{"formula": "SnCdSSe", "case": "isolated sheet, under an in-plane biaxial strain of -1.6%", "xc": "LDA", "remark": "doubtful", "E_vac − EF [eV]": 4.16}
{"formula": "Cu3Co", "sg": "Cmmm", "case": "with the lattice vectors of Fe3Co", "xc": "LDA", "⟨dNN⟩ [Å]": 2.379, "average Cu-site bond length (8 nearest neighbors) [Å]": 2.385}
{"formula": "Mg4SnSiO8", "sg": "P3m1", "xc": "revTPSS", "calculated smallest valence-to-conduction band gap at the same k-point [eV]": 2.956}
{"formula": "Se", "sg": "P3_121", "measured": "shear modulus 6.6 GPa (trigonal gray, polycrystal), Young's modulus 23.4 GPa (trigonal, isotropic value calculated from elastic data), C11 19.8 GPa (at room temperature, on a single crystal), C12 7.1 GPa (hexagonal, single crystal, 300 K), C13 26.2 GPa (hexagonal, single crystal, 300 K)", "xc": "AM05", "Voigt–Reuss–Hill shear modulus [GPa]": 11.89, "Hill Young's modulus EH [GPa]": 28.42, "elastic constant C11 [GPa]": 16.47, "elastic constant C12 [GPa]": 3.87, "elastic constant C13 [GPa]": 16.89}
{"formula": "HfWO5", "sg": "I4mm", "xc": "r2SCAN+rVV10", "remark": "doubtful", "hole effective mass (harmonic mean over directions) [m0]": 1.577}
{"formula": "YInN2", "sg": "P3m1", "xc": "PBEsol", "Voigt–Reuss–Hill shear modulus [GPa]": 34.45, "Hill Young's modulus EH [GPa]": 93.73, "elastic constant C11 [GPa]": 187.8, "elastic constant C12 [GPa]": 106.8, "elastic constant C13 [GPa]": 97.52}
{"formula": "6H-GeC", "sg": "P6_3mc", "case": "initialized in the P63mc phase", "xc": "PET-MAD-S 1.6 (machine-learned potential)", "remark": "doubtful: it includes the strain energy of another functional's geometry", "relative energy vs. the P63/mmc polymorph [meV/atom]": -442.7}
{"formula": "ZnSnO2", "sg": "P4mm", "xc": "RPBE+D3", "remark": "doubtful", "hole effective mass (harmonic mean over directions) [m0]": 1.002}
{"formula": "cubic Mg2Ge", "measured": "smallest direct gap 1.64 eV (antifluorite, E0 transition at k = 0, tentative assignment, electroreflectance)", "xc": "LDA", "remark": "doubtful: the gap is so narrow that the bands may be crossed or inverted", "calculated smallest valence-to-conduction band gap at the same k-point [eV]": 1.173}
{"formula": "TiGeSiO6", "sg": "P2", "case": "-3% axial strain along [010] at fixed cross-section", "xc": "PET-OMAD-S (machine-learned potential)", "elastic strain energy [meV/atom]": 6.138, "uniaxial stress (tension positive) [GPa]": -3.954}
{"formula": "wurtzite CdTe", "sg": "P6_3mc", "measured": "CdTe (F-43m): longitudinal speed of sound 3.08 km/s; CdTe (zincblende, F-43m): Poisson's ratio 0.41, transverse speed of sound 1.7 km/s (300 K)", "xc": "PBEsol", "elastic constant C13 [GPa]": 31.41, "elastic constant C33 [GPa]": 72.50, "elastic constant C44 [GPa]": 11.09, "polycrystalline Poisson's ratio ν (Hill average)": 0.368, "polycrystalline longitudinal sound velocity [km/s]": 3.240, "transverse acoustic velocity vT in polycrystalline form [km/s]": 1.479}
{"formula": "BaZnF2Cl2", "sg": "R-3m", "xc": "PET-MAD-S 1.6+D3(BJ) (machine-learned potential)", "elastic constant C11 [GPa]": -45.21, "elastic constant C12 [GPa]": 102.5, "elastic constant C13 [GPa]": 22.37, "elastic constant C33 [GPa]": 27.18, "elastic constant C44 [GPa]": -8.02}
{"formula": "Ru5Pt3Ag2", "sg": "Cmmm", "case": "uniaxial strain ∥ [100]: +1.5%", "xc": "CHGNet 0.3.0 (machine-learned potential)", "atomic volume [Å3/atom]": 15.4}
{"formula": "SnPbHf2O6", "sg": "Amm2", "case": "under biaxial strain of +1% in the (010) plane", "xc": "PBE", "me* [m0]": 0.36}
{"formula": "In3GaAl2N6", "sg": "P3m1", "xc": "MACE-MPA-0+D3(BJ) (machine-learned potential)", "elastic constant C44 [GPa]": 43.48}
{"formula": "low cristobalite (SiO2)", "measured": "formation enthalpy -908.3 kJ/mol (298 K)", "xc": "PBEsol", "formation energy [eV atom⁻¹]": -2.85}